DFT results

Task: estimate the r2SCAN result for tetragonal Ba₂Sr₂Ca₄Si₃Ge [I4mm].
Answer: volume 32.7 Å³ per atom

Q: What does r2SCAN+D4 give for rhombohedral Hg₂Zn₃Se₂Te₃ [R3m]?
A: The volume is 28.5 Å³ per atom.

In experiments on unstrained SiC (27-layer polytype, R3m), the volume is 10.34 Å³/atom (diffraction).
Task: estimate the PBEsol result for 27R-SiC [R3m] (-2% uniaxial strain along [0001]).
Answer: volume 10.2 Å³ per atom

Q: What does r2SCAN+D3(BJ) give for trigonal InGa₅P₃Sb₃ [P3m1] (at 2 GPa)?
A: The volume is 24.2 Å³ per atom.

Q: What does MACE-MPA-0 (machine-learned potential) give for monoclinic BaCaIn₂AsP [C2/m]?
A: The volume is 29.3 Å³ per atom.

Task: estimate the r2SCAN result for triclinic LiBr₂ [P1̄].
Answer: volume 28.5 Å³ per atom

Task: estimate the HISS result for MgLa2Al [P4/mmm].
Answer: volume 29.7 Å³ per atom

In experiments on FeB4 (Pnnm), the volume is 7.28 Å³/atom (diffraction).
Q: What does PBEsol give for orthorhombic FeB₄ (iron tetraboride) [Immm]?
A: The volume is 7.1 Å³ per atom.